Simulation summary

1. In4P2AsSb (P3m1): M06-2X computed bandgap energy 2.3 eV
2. cubic Rb2CsP (Fm-3m, No. 225): HSE12s computed bandgap energy 1.5 eV
3. orthorhombic ScKRbF5 (Pmmm, No. 47): hybrid DFT (HSE06) computed bandgap energy 8.5 eV
4. hexagonal BiAlCu (P63mc, No. 186): hybrid DFT (HSE06) computed bandgap energy 0.0 eV
5. RuPt (Pmma), on the lattice of RuRh: hybrid DFT (HSE06) computed bandgap energy 0.0 eV
6. RbNaCdTe2 (I-4m2): DFT (r2SCAN) computed bandgap energy 1.6 eV
7. cubic cadmium gallium oxide (Fd-3m, No. 227), at the lattice parameters of ZnGa2O4: vdW-DF-C09 computed bandgap energy 2.2 eV; vs measured: unstrained CdGa2O4 (Fd-3m): band gap = 3.5 eV (powder, diffuse reflectance)
8. orthorhombic Cd2Na2RbKTe4 (C222, No. 21): B1WC computed bandgap energy 1.8 eV
9. cubic ZnAuZrMg (F-43m, No. 216), at the lattice parameters of MgZrAuAg: hybrid DFT (HSE06) computed bandgap energy 0.0 eV
10. RuMoSi4C6 (P3m1): HISS computed bandgap energy 0.0 eV
11. tetragonal Cu4Ni (I4/m, No. 87), biaxially strained by -1.2% in the (001) plane: HSE03 computed bandgap energy 0.0 eV; vs measured: unstrained Cu0.8Ni0.2 (alloy): band gap = 0 eV (metallic, no gap)
12. rhombohedral Sn2HgZnO6 (R3, No. 146): hybrid DFT (HSE06) computed bandgap energy 2.1 eV